Computed values

Crystal & Space group & System & Method & V/N [Å3/atom] & lab value \\
\hline
GeSi5C6 & Pmm2, no. 25 & - & DFT-r2SCAN & 10.6 & - \\
TiSnS4 & P3m1 & -2% biaxial strain in the (0001) plane & r2SCAN+D3(BJ) & 20.7 & - \\
In7Sn3 & C2/m, no. 12 & - & DFT-PBEsol & 25.9 & - \\
CaAl2Si2 & P63/mmc, no. 194 & - & DFT-PBEsol & 20.6 & CaAl2Si2 (P-3m1): volume 21.11 Å³/atom (diffraction) \\